Simulation summary

Na2PbCdCl6 (R3) (+1.5% uniaxial strain along [1-100]) was studied in r²SCAN (remark: without LO-TO splitting), where its highest Γ-point phonon frequency equals 246 cm⁻¹.
Within r²SCAN, rock-salt scandium nitride (remark: without LO-TO splitting) is found to have a highest Γ-point phonon frequency of 301 cm⁻¹. Measurements on ScN (Fm-3m) find a highest zone-centre phonon of 340.7 cm⁻¹ (film, spectroscopic ellipsometry).
Pb2SrS3 (Immm) (on the lattice of Ba2SrS3) was studied in HSE (remark: without LO-TO splitting), where its highest Γ-point phonon frequency equals 178 cm⁻¹.
Within GGA-PBEsol, hafnium monosilicide (Cmcm, #63) (remark: without LO-TO splitting) is found to have a highest Γ-point phonon frequency of 420 cm⁻¹.
Within LDA, AlPGeS (P3m1, #156) (remark: without LO-TO splitting) is found to have a highest Γ-point phonon frequency of 448 cm⁻¹.
Within GGA-PBEsol, BaBi2ZrO6 (R-3, #148) (remark: without LO-TO splitting) is found to have a highest Γ-point phonon frequency of 625 cm⁻¹.
Li5AgCu4 (Cmmm, #65) was studied in GGA-PBEsol (remark: without LO-TO splitting), where its highest Γ-point phonon frequency equals 449 cm⁻¹.
Within r2SCAN+D3(BJ), TiMoS4 (R3m, #160) (remark: without LO-TO splitting) is found to have a highest Γ-point phonon frequency of 455 cm⁻¹.
LiBeAs (P4/nmm, #129) (+1.5% biaxial strain parallel to (100)) was studied in GGA-PBEsol (remark: without LO-TO splitting), where its highest Γ-point phonon frequency equals 555 cm⁻¹.
anatase-type TaNO (-3% biaxial strain parallel to (001)) was studied in GGA-PBEsol (remark: without LO-TO splitting), where its highest Γ-point phonon frequency equals 777 cm⁻¹. In the lab, unstrained TaNO (P21/c) shows a highest zone-centre phonon of 835 cm⁻¹ (powder, Raman at ambient conditions).
MgHgSn2P4 (I-4, #82) was studied in HSE (remark: without LO-TO splitting), where its highest Γ-point phonon frequency equals 367 cm⁻¹.
Within SevenNet-0 (machine-learned potential), scheelite-type gadolinium vanadate (remark: without LO-TO splitting) is found to have a highest Γ-point phonon frequency of 776 cm⁻¹. In the lab, it shows a highest zone-centre phonon of 830 cm⁻¹ (Raman).
YAlO3 (Imma) (-3% uniaxial strain along [100], other dimensions held) was studied in r²SCAN (remark: without LO-TO splitting), where its highest Γ-point phonon frequency equals 820 cm⁻¹.
ZrNbRu2 (P4/mmm, #123) was studied in GGA-PBEsol (remark: without LO-TO splitting), where its highest Γ-point phonon frequency equals 232 cm⁻¹.
Within r²SCAN, Cu2SiS3 (Cmc21, #36) (remark: without LO-TO splitting) is found to have a highest Γ-point phonon frequency of 553 cm⁻¹.
Hg4ZnS4Se (R3m, #160) was studied in r²SCAN (remark: without LO-TO splitting), where its highest Γ-point phonon frequency equals 312 cm⁻¹.